Simulation summary

CsBF4 (Pnma); DFT-HSE06; lattice constant a 9.779 Å; lattice constant b 5.905 Å; lattice constant c 7.777 Å; density 3.249 g/cm³; mean distance to the nearest neighbour 1.688 Å; shortest distance between two atoms 1.392 Å; vs lab value: a = 9.66, b = 5.895, c = 7.637 Å (diffraction, on the paper's own axes), density = 3.305 g/cm³ (barite type)